{"compound": "AlSb", "space_group": "F-43m", "method": "LAK", "remark": "doubtful", "m_e* [m_e]": 0.18, "experiment": "electron mass = 0.29 m_e (conductivity, X minima)"}
{"compound": "SrGaSiH", "space_group": "P3m1", "system": "-1% biaxial strain in the (0001) plane", "method": "PBE0@PBE", "theoretical energy gap [eV]": 1.48}
{"compound": "B1 LiH", "method": "PET-OMAD-S (machine-learned potential)", "remark": "without LO-TO splitting", "ω_max(Γ) [cm^-1]": 541, "experiment": "highest zone-centre phonon = 590.4 cm⁻¹ (zone-centre TO phonon)"}
{"compound": "YPS4", "space_group": "I-4", "method": "r2SCAN", "V/N [Å³ per atom]": 24.0, "experiment": "YPS4 (I41/acd): volume = 22.47 Å³/atom (diffraction)"}
{"compound": "NiCuAl2", "space_group": "P-6m2", "method": "PBEsol", "heat of formation [eV/atom]": -0.31}
{"compound": "rock-salt MgO", "method": "PBE+D3(BJ)", "theoretical energy gap [eV]": 4.82, "experiment": "band gap = 7.8 eV (magnesia)"}
{"compound": "Nb3W3Al2", "space_group": "R32, no. 155", "method": "WC", "electronic DOS in a window of about ±0.2 eV centered on the Fermi energy [states/eV per atom]": 0.925}
{"compound": "TiSiC2", "space_group": "P-4m2, no. 115", "method": "AM05", "hole effective mass m_h* harmonically averaged over directions [m_e]": 1.187}
{"compound": "MgSe", "space_group": "Cmc2_1, no. 36", "method": "PET-OMAD-S (machine-learned potential)", "V/N [Å³ per atom]": 26.1}
{"compound": "Nb2TaC3", "space_group": "P-3m1", "method": "PBE", "remark": "doubtful: it includes the strain energy of another functional's geometry", "heat of formation [eV/atom]": -0.65}
{"compound": "zinc-blende ZnS", "space_group": "F-43m", "system": "-3% biaxial strain in the (001) plane, other dimensions held", "method": "PBE", "strain energy per atom [meV atom⁻¹]": 18.63, "mean in-plane normal stress in the tension-positive convention [GPa]": -5.209}
{"compound": "rock-salt BaSe", "space_group": "Fm-3m", "method": "r2SCAN+D4", "V/N [Å³ per atom]": 36.4, "experiment": "volume = 35.94 Å³/atom (diffraction)"}
{"compound": "rock-salt CaO", "method": "PBEsol", "V/N [Å³ per atom]": 13.6, "experiment": "volume = 13.92 Å³/atom (298 K, diffraction)"}
{"compound": "Mo", "space_group": "Im-3m", "method": "PBEsol", "elastic tensor component C44 [GPa]": 107.9, "Voigt-Reuss-Hill Poisson ratio ν_VRH": 0.304, "isotropic aggregate V_P [km/s]": 6.585, "v_t (polycrystal) [km/s]": 3.497, "θ_D^el [K]": 468.1, "experiment": "C44 = 111 GPa (single crystal, 298 K), Poisson's ratio = 0.32 (isotropic), longitudinal speed of sound = 6300 m/s (typical value), transverse speed of sound = 3.49 km/s, Debye temperature = 470 K (calorimetric, limit at 0 K)"}
{"compound": "rock-salt NbC", "space_group": "Fm-3m, no. 225", "method": "PBEsol", "V/N [Å³ per atom]": 11.0, "experiment": "volume = 11.16 Å³/atom (diffraction)"}
{"compound": "zinc-blende CdTe", "space_group": "F-43m", "system": "+1.5% biaxial strain in the (001) plane", "method": "r2SCAN", "strain energy per atom [meV atom⁻¹]": 1.687, "mean in-plane normal stress in the tension-positive convention [GPa]": 0.564}
{"compound": "BeSO4", "space_group": "I-4", "method": "PBEsol", "remark": "without LO-TO splitting", "ω_max(Γ) [cm^-1]": 1093}
{"compound": "Ca2PI", "space_group": "R-3m, no. 166", "system": "at 2 GPa", "method": "HSE06@PBE", "theoretical minimum direct band gap [eV]": 2.629}
{"compound": "LiYSe2", "space_group": "R-3m", "method": "PET-OMAD-S (machine-learned potential)", "V/N [Å³ per atom]": 22.2}
{"compound": "HfMg2B6", "space_group": "R-3m, no. 166", "method": "PBE", "heat of formation [eV/atom]": -0.36}
{"compound": "L12 LaPd3", "space_group": "Pm-3m, no. 221", "method": "PET-OMAD-S (machine-learned potential)", "lowest zone-centre optic mode frequency (negative when imaginary) [cm^-1]": 100.1}
{"compound": "ordered Zr0.5Ti0.5N", "space_group": "P-6m2, no. 187", "method": "PBEsol", "crystal density [g/cm^3]": 6.575, "mean nearest-neighbour distance [Å]": 2.175, "length of lattice vector a [Å]": 3.045, "cell parameter along the c axis [Å]": 5.255, "mean bond length between the Zr site and its 6 nearest neighbours [Å]": 2.237}
{"compound": "CuAl", "space_group": "Pm-3m", "method": "EAM (force field)", "V/N [Å³ per atom]": 14.0, "experiment": "CuAl (C2/m): volume = 14.03 Å³/atom (diffraction)"}
{"compound": "gray tin (Sn)", "system": "+1.5% isotropic strain within the (110) plane", "method": "MS2", "electronic DOS in a window of about ±0.2 eV centered on the Fermi energy [states/eV per atom]": 0.058}
{"compound": "ordered YSc0.5Al0.5N2", "space_group": "R-3m, no. 166", "method": "PET-OMAD-S (machine-learned potential)", "V/N [Å³ per atom]": 12.0}
{"compound": "Ga3P2As", "space_group": "I-4m2, no. 119", "method": "PBEsol+D3", "V/N [Å³ per atom]": 21.0}
{"compound": "VGa2", "space_group": "P6/mmm, no. 191", "method": "r2SCAN", "electronic DOS in a window of about ±0.2 eV centered on the Fermi energy [states/eV per atom]": 0.684, "Fermi velocity averaged over the Fermi surface [10⁵ m/s]": 2.868, "ħω_p (directional average) [eV]": 3.753, "ħω_p,ab [eV]": 3.407, "Drude plasma energy ħω_p along the c axis [eV]": 4.362, "(ρλ)_avg over directions [10⁻¹⁶ Ω m²]": 13.25}
{"compound": "CaPd2P2", "space_group": "Fmmm, no. 69", "method": "WC", "electronic DOS in a window of about ±0.4 eV centered on the Fermi energy [states/eV per atom]": 0.375}
{"compound": "β-SrBr2", "space_group": "Fm-3m", "method": "PBEsol", "remark": "without LO-TO splitting", "ω_max(Γ) [cm^-1]": 113}
{"compound": "BeZnS2", "space_group": "P-4m2", "system": "-1.2% uniaxial strain along [100]", "method": "PBEsol", "remark": "without LO-TO splitting", "ω_max(Γ) [cm^-1]": 572}
{"compound": "rock-salt TiN", "space_group": "Fm-3m", "system": "+1.6% uniaxial strain along [111]", "method": "GFN1-xTB (tight binding)", "remark": "without LO-TO splitting", "ω_max(Γ) [cm^-1]": 281}
{"compound": "PdNiSn2", "space_group": "P-3m1, no. 164", "method": "PBEsol", "lowest zone-centre optic mode frequency (negative when imaginary) [cm^-1]": 135.3, "300 K lattice-scattering resistivity in the basal plane [μΩ-cm]": 6.354, "phonon-limited resistivity along the c axis at 300 K [μΩ-cm]": 18.96, "total EPC strength λ": 0.341, "conduction-electron mean free path at 300 K [nm]": 11.96}